DFT results

We ran LAK on r2SCAN geometries on a Zn atom (bonded to 5 O; to 4 O without the defect; 3.78 Å from the defect) at interstitial H (charge +1; as a hydroxyl; nearest metals Zn at 2.3 Å, Ga at 2.5 Å, Zn at 2.5 Å, In at 2.6 Å and Zn at 2.9 Å) in In-Ga-Zn oxide (amorphous, 1:1:4 metal atomic ratio) (remark: such values missed their lab check; a learned potential made the glass; includes a lasting rearrangement of the glass) and found that its nuclear quadrupole coupling constant C_Q of ⁶⁷Zn is 18.8 MHz. When the reaction C-H* + RuO4 → C-(RuO4·H)* at a full inhibitor layer of butylphosphonic acid (bound by BuPO3H2 + OH* → PC4H10O3* + H2O; 0.7 per nm²) on methylated amorphous SiO2 (a model of SiOCH), with 2.8 Si-CH3 and 1.4 OH per nm² (1.45 nm² cell) is calculated with r2SCAN+rVV10 (remark: not checked against measurements; one patch of a glass that a learned potential made; the slab may have a lower form), the E<sub>TS</sub> relative to the separated reactants is 0.90 eV, the activation energy E<sub>a</sub> referenced to the adsorbed state is 1.33 eV, the transition-state destabilization by the inhibitor (positive if raised), inhibited minus uninhibited surface at their respective best sites is 0.12 eV and the ΔE<sub>rxn</sub> (separated reactants → adsorbed products) is -0.91 eV. When CH<sub>3</sub>CH<sub>2</sub>NHCH<sub>3</sub> adsorbed on the Ni/Si-terminated NiSi(111) surface is calculated with detailed balance with unit sticking on optB88-vdW//rev-vdW-DF2 (remark: the same calculation in rev-vdW-DF2 missed its lab check on binding energies), the log10(k<sub>d</sub>/s⁻¹) for desorption at 200 °C is 1.3, the log10(k<sub>d</sub>/s⁻¹) for desorption at 300 °C is 4.1 and the log10(k<sub>d</sub>/s⁻¹) for desorption at 400 °C is 5.9. When an Al monovacancy in corundum (Al<sub>2</sub>O<sub>3</sub>) (charge +3, spin 2, about C1 symmetry, nucleus: O with 4 Al at 1.86 to 1.97 Å, 2.33 Å from the atom with the most spin) is calculated with HSE06 (remark: a lower, rearranged state exists; the state is in doubt; the ground state is unsure), the ¹⁷O HFC principal value A<sub>ii</sub> (lowest in magnitude) is -0.86 MHz, the ¹⁷O A-tensor eigenvalue of intermediate magnitude is -0.91 MHz, the largest-magnitude principal value of the ¹⁷O hyperfine tensor is -14.9 MHz and the core contribution to the ¹⁷O Fermi contact term is 3.79 MHz. We ran optB88-vdW//rev-vdW-DF2 on AlHF adsorbed on Al-terminated γ-TiAl(110) (remark: the same calculation in rev-vdW-DF2 missed its lab check) and found that its formation energy relative to Al(s) and HF(g) is -2.40 eV. We ran rev-vdW-DF2 on the reaction SiHOCH3* → CH3O* + SiH* on Si-terminated TaSi2(10-12) (remark: this method missed its lab check; the surface itself rearranges) and found that its activation energy from the adsorbed reactant is 0.17 eV. We ran r2SCAN+rVV10 on an unsupported (201) nanosheet comprising 8 cationic layers of antipolar Pbca-ZrO<sub>2</sub> (indices for (a, b, c) = (10.1, 5.3, 5.1) Å, 3 H<sub>2</sub>O(ads) per 75 Å² on each side) (remark: not checked against measurements) and found that its ⟨d<sub>M</sub>–O⟩ for surface μ_2-O is 2.03 Å, its average Bader charge of 2-fold coordinated surface O is -1.30 e, its ⟨d<sub>M</sub>–O⟩ for surface μ_3-O is 2.12 Å, its average Bader charge of 3-fold coordinated surface O is -1.31 e, its average bond length d<sub>avg</sub> between surface OH and its 1 coordinating cation is 2.07 Å and its average q<sub>Bader</sub> of surface OH bound to 1 cation is -0.68 e. When gaseous ZnH(NHtBu) (name: (tert-butylamido)hydridozinc) is calculated with ωB97M-V//ωB97X-D3(BJ), the cation relaxation energy (E<sub>relaxed</sub> − E<sub>neutral</sub> geometry) is -0.19 eV. We ran r2SCAN on L12 YIn<sub>3</sub> and found that its cell parameter a is 4.6156 Å. Experiment gives YIn3 (Pm-3m) a = 4.592 Å (experimental value quoted from Havinga et al. 1970). When the initial uptake of MoCl5 after the inhibitor 3-hexyne (100 Pa; a layer with a one-molecule gap in each cell wherever it stays) on clean Mo(110) versus hydroxylated monoclinic ZrO<sub>2</sub>(-111) with bridging OH at 4.5 per nm² (P<sub>prec</sub> = 10 Pa) is calculated with transition-state theory on rev-vdW-DF2//r2SCAN+rVV10 (no better than guessing on published processes) (remark: this method missed its lab check on sticking probabilities; first steps on ideal surfaces, not a film's selectivity; this approach missed its lab check on selectivity; uptake on Mo(110) may be too high; uptake on ZrO2 is rough), the log10 of the ratio of the uptake rate on Mo(110) to that on ZrO<sub>2</sub> at 250 °C is 0.0, the log10 of the ratio of the uptake rate on Mo(110) to that on ZrO<sub>2</sub> at 400 °C is 0.0 and the log10 of the ratio of the uptake rate on Mo(110) to that on ZrO<sub>2</sub> at 550 °C is 0.0. When gaseous WF5(NEt2) (name: (diethylamido)pentafluorotungsten) is calculated with ωB97M-V//ωB97X-D3(BJ), the anion energy change on optimisation from the neutral molecule's geometry is -0.34 eV. We ran r2SCAN+rVV10 on (dimethylamino)trimethylsilane adsorbed on Si(100)-(2×1):Cl with one Cl per dimer atom (supercell area of 1.18 nm²) and found that its d<sub>min</sub>(N_molecule–Cl_surface) is 3.03 Å. We ran TASK on r2SCAN geometries on InGaZnO4 (R3m) with Be on 11.1% of the Zn sites (1.4×10²¹ cm⁻³) (crystal with Ga and Zn in separate layers, periodic array of neutral dopants, at the undoped r2SCAN lattice, no spin-orbit coupling) (remark: not checked against measurements) and found that its host-band free-carrier density normalised to the dopant density is 0.00. We ran r2SCAN on HSE06 geometries on Na replacing In in bixbyite In<sub>2</sub>O<sub>3</sub> (charge -1, spin 1/2, on the In site with 6 O at a mean 2.18 Å, about C1 symmetry, nucleus: Na with 6 O at 2.29 to 2.48 Å, part of the defect, 2.48 Å from the atom with the most spin) (remark: this charge is never the stable one) and found that its ²³Na nuclear quadrupole coupling constant is 2.89 MHz and its atomic spin population (Voronoi partitioning) is 0.000 electrons. We ran PBE0-D3(BJ)//ωB97X-D3(BJ) on the gas-phase dissociative ionization e⁻ + CrBr → Cr⁺ + Br + 2 e⁻ (remark: not checked against measurements; includes a large, rough spin-orbit shift) and found that its thermodynamic threshold (T = 0 K) is 10.28 eV. We ran LAK on r2SCAN geometries on an In atom (neighbours O at 2.03, 2.15, 2.15 and 2.31 Å; H at 1.81 Å; nearest metal Zn at 3.16 Å; 1.81 Å from the defect) at an O vacancy holding two H (charge 0; as two H on metals; the missing O was bonded to 2 In and 2 Zn; nearest metals In at 2.0 Å, Zn at 2.2 Å, In at 2.3 Å, Zn at 2.5 Å and Zn at 3.5 Å) in low-density amorphous InGaZnO<sub>4</sub> (5.53 g/cm³) (remark: such values missed their lab check, which had only other elements; a learned potential made the glass) and found that its ¹¹⁵In nuclear quadrupole coupling constant (C_Q) is -231 MHz and its electric-field-gradient (EFG) asymmetry η is 0.69.